First-principles data

ordered In0.75Al0.25P (Cm), at the lattice parameters of Ga3AlP4 / HSE06@PBE / calculated lowest direct band-gap energy E_dir 2.397 eV; vs expt.: In0.75Al0.25P (alloy, P63mc): band gap = 2.05 eV (nanostructure, 300 K, cathodoluminescence)
AlB2N3 (C2/m), at 2 GPa / r2SCAN+rVV10 / atomic volume 10 Å3/atom
FeMnNi (Cm) / SevenNet-0 (machine-learned potential) / formation energy per atom 0.0 eV/atom
Pd5InAs (P4/mmm), -1% biaxial strain in the (001) plane / AM05 / near-Fermi-level density of states (DOS, window half-width ≈ 0.2 eV) 0.176 states/eV per atom